Cl1 I1 Nb1 (F-43m) was studied in r²SCAN, where its atomic volume equals 25 Å^3/atom. Within PBE, Ba3 Bi2 La1 (Cmcm) is found to have an enthalpy of formation of -0.8 eV/atom. The (001) facet of Ca1 P2 Ru2 (I4/mmm) was studied in PET-MAD (on structures that it relaxed, not DFT), where its activation energy for dissociative chemisorption of N2(g) (ML potential energies and geometries) equals 3.29 eV and its MLIP activation barrier E_a for dissociation of adsorbed N2 at MLIP-optimized geometries equals 3.70 eV. Within r2SCAN+rVV10, GdIBrCl (P-1) is found to have a ρ of 4.48 g cm⁻³, a ΔE vs. competing phases of 36 meV atom⁻¹ and an atomisation energy per atom of 4.23 eV/atom. Within PBE hop and exchange barriers with kinetic Monte Carlo, the −2%-strained Pd(100) surface at 560 K under an incident Pd flux of 5 ML/s is found to have a fraction of atoms incorporated into the seed layer by exchange of 0.0 %. Within vdW-DF-cx, I-copper tungsten selenide is found to have a theoretical isolated monolayer bandgap of 1.27 eV. Within PBE, the NbN electrode on a bilayer dielectric of 2.5-nm-thick HfO2 and 0.4-nm-thick SiO2 with 3 nitrogen atom(s) in the oxygen plane and 4 platinum atom(s) in the contact plane is found to have a work of separation of 2.70 J/m2. Within r²SCAN, Sr3SiO5 (P4/ncc) is found to have a ρ of 4.72 g cm⁻³, a ΔE vs. competing phases of 6 meV atom⁻¹ and an atomisation energy per atom of 5.91 eV/atom. Within r²SCAN, AcCo2P2 (I4/mmm) is found to have an enthalpy of formation of -0.9 eV/atom. Within HSE06, Y(TeO3)F (P21/m) is found to have a theoretical minimum vertical gap between the valence and conduction bands of 4.49 eV. Within HSE06, Nd1 P3 Se1 Th1 (P2_1/m) (remark: 4f levels left out) is found to have a theoretical minimum vertical gap between the valence and conduction bands of 0.33 eV. Within r²SCAN, LuYIr2 (Fm-3m) is found to have a largest local moment of 0.10 μB, a μ_0M_s of 0.02 T, a Fermi-level spin polarization magnitude of 26 % and an E(lowest non-FM order) − E(FM) of 1 meV per magnetic atom. ZnSc2O4 (Fd-3m) was studied in HSE06, where its theoretical minimum vertical gap between the valence and conduction bands equals 4.88 eV. Within r²SCAN, Ce2O3 (P-3m1) is found to have an atomic volume of 16 Å^3/atom. As measured, Ce2O3 (P321) has a volume of 15.80 Å³/atom (diffraction). H3 Ni1 Pr1 (Cmcm) was studied in r²SCAN (remark: 4f moments left out), where its largest local moment equals 0.71 μB, its μ_0M_s equals 0.18 T, its Fermi-level spin polarization magnitude equals 13 % and its E(lowest non-FM order) − E(FM) equals 7 meV per magnetic atom. Within r2SCAN+rVV10, the (01-2) facet of Ce1 H2 N2 (P-1) is found to have a surface energy γ of 0.6 J/m2.